Crystal	Space group	experiment	Theory	Result
CuCeKTe$_3$	Cmcm	-	r²SCAN+rVV10	size of the Cu NMR quadrupolar coupling C$_Q$ 1.19 MHz; highest-frequency Cu NQR line 0.627 MHz
GaCuY$_2$	P4/mmm	-	DFT (r2SCAN)	principal component of the electric field gradient at the gallium site 1.81 ×10²¹ V/m²; η$_Q$(Ga) 0.00; size of the Ga NMR quadrupolar coupling C$_Q$ 7.49 MHz; highest-frequency Ga NQR line 3.74 MHz
AcOAt	P4/nmm	-	r²SCAN+rVV10	convex hull distance ΔE$_{hull}$ 0.0 meV per atom; mass per unit volume 8.48 g/cm3; ΔE$_f$ with SOC -2.899 eV/atom
AlCoHf	P$\bar{6}$2m	-	DFT (r2SCAN)	product of resistivity and electron mean free path along the least favourable axis 27.1 ×10⁻¹⁶ Ω m²; transport spin polarization 10 %
BiTl$_3$Te	P2$_1$/m	-	r²SCAN+rVV10	interband ε$_2$ at 0.5 eV 6.6; interband ε$_2$ at 0.75 eV 11; interband ε$_2$ at 1 eV 13; interband ε$_2$ at 1.25 eV 24; interband ε$_2$ at 1.5 eV 31; interband ε$_2$ at 2 eV 26
Zn$_3$Ag$_4$MgSr$_2$	P$\bar{4}$m2	-	DFT (r2SCAN)	interband ε$_2$ at 0.5 eV 89; interband ε$_2$ at 0.75 eV 50; interband ε$_2$ at 1 eV 40; interband ε$_2$ at 1.25 eV 30; interband ε$_2$ at 1.5 eV 16; interband ε$_2$ at 2 eV 8.3
Rb2Li2ThS4	C2/m	-	r²SCAN+rVV10 shifted to the HSE06 gap	index of refraction at 589 nm for light polarized 7° from the c-axis 2.11; refractive index n for 589 nm light polarised nearly normal to the b–c plane 2.18; refractive index n$_b$ at 589 nm 2.20
Sn$_2$Ti$_4$C	I4/mmm	-	DFT (r2SCAN)	formation enthalpy -0.58 eV/atom
PtS$_2$Cl$_6$	P$\bar{1}$	-	r²SCAN+rVV10	effective mass m$_n$* for electrons 13° away from [1$\bar{1}$0] 0.40 m₀; effective mass m$_n$* for electrons 18° away from [101] 1.1 m₀; effective mass m$_n$* for electrons 16° away from [110] 10 m₀
GaRu$_2$Sb	Fm$\bar{3}$m	-	DFT (r2SCAN)	formation enthalpy -0.17 eV/atom
V	Im-3m	shear modulus 46.7 GPa (A2), Young's modulus 130 GPa (293 K), Poisson's ratio 0.35 (bcc, commercial purity), density 6 g/cm³ (298 K), bulk modulus 162 GPa	DFT (r2SCAN)	shear modulus 30.0 GPa; Young's modulus E 85.6 GPa; Poisson's ratio (μ) 0.43; mass per unit volume 6.38 g/cm3; K 194 GPa; Ranganathan–Ostoja-Starzewski anisotropy index 2.5
GaCa$_3$N$_3$	Cmcm	-	DFT (r2SCAN)	bandgap (r2SCAN, SOC not included) 0.81 eV